Simulation summary

With DFT-PBEsol, we obtain for ordered CsI0.5Br0.5 (space group Fm-3m) (+1.6% (001) biaxial strain, out-of-plane dimension fixed) a static relative permittivity of 9.8.
Calculations on ordered Ga0.5Al0.5P (space group P-4m2) (lattice parameters set to GaAlAs2 values) with DFT-PBEsol yield a static relative permittivity of 13.1.
Calculations on Ca1 P2 Zn2 (space group P-3m1) (-1.5% (11-20) biaxial strain) with DFT-PBEsol (remark: doubtful) yield a static relative permittivity of 18.5.
Calculations on In1 N4 Sc2 Y1 (space group I4/mmm) with DFT-PBEsol (remark: doubtful) yield a static relative permittivity of 118.9.
Calculations on ScInGaN3 (space group Imm2) (+1.2% biaxial strain in the (001) plane) with DFT-PBEsol yield a static relative permittivity of 12.6.
With DFT (LDA), we obtain for O3 Sr1 Ti1 (space group Pm-3m) (under 20 GPa pressure) a static relative permittivity of 105.3. As measured, O3 Sr1 Ti1 (Pm-3m) at ambient pressure has a static permittivity of 310 (293 K).
Calculations on CsLiCrO4 (space group F-43m) with DFT-PBE yield a static relative permittivity of 8.2.
Calculations on Al1 Ga1 In2 O6 (space group P-6m2) (+1% (11-20) biaxial strain) with DFT-PBEsol yield a static relative permittivity of 11.7.
Calculations on Ga2 In1 O6 Y1 (space group R3) with DFT-PBEsol yield a static relative permittivity of 16.2.
With PBE+D3(BJ), we obtain for SnPtS4 (space group P3m1) (-0.8% biaxial strain in the (0001) plane) a static relative permittivity of 14.6.
Calculations on La1 O3 Sc1 (space group P3m1) with DFT-PBEsol yield a static relative permittivity of 23.7. Experiment gives La1 O3 Sc1 (Pnma) a static permittivity of 30 (298 K).
With r2SCAN+D3(BJ), we obtain for rutile MgF2 (space group P42/mnm) a static relative permittivity of 5.1. Experiment gives MgF2 (P42/mnm) a static permittivity of 5 (bulk value).
Calculations on hexagonal GeO2 (-1.5% [1-100] uniaxial strain) with DFT-PBEsol yield a static relative permittivity of 6.4. Measurements on unstrained GeO2 (P42/mnm) find a static permittivity of 14.5 (single crystal, in the basal plane, infrared reflectance).
With DFT-PBE, we obtain for fluorite HfO2 (under 12 GPa pressure) a static relative permittivity of 29.4. As measured, HfO2 (Fm-3m) at ambient pressure has a static permittivity of 22 (single crystal, 298 K, stabilized with 15% yttria).
Calculations on Cd1 Mg1 S1 Se1 (space group Pmm2) (-2% (001) biaxial strain) with DFT-PBEsol yield a static relative permittivity of 8.4.
Calculations on Be4 Cd1 S5 (space group R3m) with DFT-PBEsol yield a static relative permittivity of 8.2.
Calculations on B6 P1 (space group R-3m) (under 1.5 GPa pressure) with DFT-PBE yield a static relative permittivity of 7.8.
Calculations on Zr2N2S (space group P63/mmc) (+3% uniaxial strain along [1-100], other dimensions held) with DFT (LDA) yield a static relative permittivity of 22.8.
With DFT-PBEsol, we obtain for N4 Si3 (space group Fd-3m) (lattice parameters set to Ge3N4 values) a static relative permittivity of 17.6. Experiment gives unstrained N4 Si3 (phase not stated) a static permittivity of 7 (microwave).
With DFT-PBEsol, we obtain for Mg2 O6 Si1 Ti1 (space group R3) a static relative permittivity of 13.8.
Calculations on In2SeS (space group P-3m1) with PBE+D3(BJ) (remark: doubtful) yield a static relative permittivity of 10.6.
With DFT-PBEsol, we obtain for K1 Rb1 S3 (space group Cmc21) (+3% [001] uniaxial strain) a static relative permittivity of 7.5.
With DFT-PBEsol, we obtain for LaCuOSe (space group P4/nmm) (-2% uniaxial strain along [100]) a static relative permittivity of 19.6.
With DFT-PBEsol, we obtain for ScTaO4 (space group Pc) (at 3 GPa) a static relative permittivity of 21.4.